Simulation summary

GeSiO4 [P-421m, no. 113]; SevenNet-l3i5 (machine-learned potential); volume: 8.8 Å³/atom
Au3TlO6 [C2/m, no. 12]; LDA; volume: 13.7 Å³/atom
AgScF4 [P21/c, no. 14]; PBEsol; volume: 14.4 Å³/atom
SnPd6La2 [P-3m1, no. 164]; PET-OMAD-S (machine-learned potential); volume: 19.5 Å³/atom
Sc6Te3S2 [C2, no. 5]; PET-OMat-S (machine-learned potential); volume: 23.6 Å³/atom
Zn2Co3Ge2 [R-3m, no. 166]; MACE-MPA-0 (machine-learned potential); volume: 13.1 Å³/atom
AlGaInN2P [C2, no. 5]; SevenNet-l3i5 (machine-learned potential); volume: 15.4 Å³/atom
Ga2S3 [Cmc21, no. 36]; HSE06+D3; volume: 20.2 Å³/atom; vs experiment: Ga2S3 (Cc): volume 21.34 Å³/atom (294 K, diffraction)
La2C2N4ClF [Pm, no. 6]; PBEsol; volume: 14.9 Å³/atom
AlRuMo [I4mm, no. 107]; PBEsol; volume: 14.0 Å³/atom
Y2Pd2Si [C2/m]; r2SCAN; volume: 20.1 Å³/atom
Fe3Si [P63/mmc]; SevenNet-0 (machine-learned potential); volume: 11.1 Å³/atom; vs experiment: Fe3Si (Fm-3m): volume 11.24 Å³/atom (diffraction)
Al3InN2P2 [P3m1, no. 156]; r2SCAN; volume: 16.1 Å³/atom
K2Rb2HClBr2 [P2/m, no. 10]; PBEsol; volume: 33.6 Å³/atom
HfCu2S3 [P21/m, no. 11]; PET-MAD-S 1.6 (machine-learned potential); volume: 19.1 Å³/atom
AlB2-type TaB2; PET-OMat-S (machine-learned potential); volume: 9.2 Å³/atom; vs experiment: volume 8.81 Å³/atom (diffraction)
Ge3N4 [I-43d]; TM; volume: 11.2 Å³/atom
Ga3InTe2S2 [Cm, no. 8]; HSE06+D3; volume: 27.3 Å³/atom
Sn3V2Se10 [C2/m, no. 12]; rVV10; volume: 24.8 Å³/atom
Ga5PNAs2Sb [Cm, no. 8]; PBEsol; volume: 20.4 Å³/atom
Hf2TiGe2 [P4/mbm]; SevenNet-l3i5 (machine-learned potential); volume: 18.2 Å³/atom
Hg4MgSTeSe3 [Pm, no. 6]; PET-MAD-S 1.6 (machine-learned potential); volume: 29.5 Å³/atom
Sc6Te2Se [C2/m, no. 12]; r2SCAN; volume: 22.9 Å³/atom
Sc2CuAgO4 [C2/m]; PBEsol; volume: 13.0 Å³/atom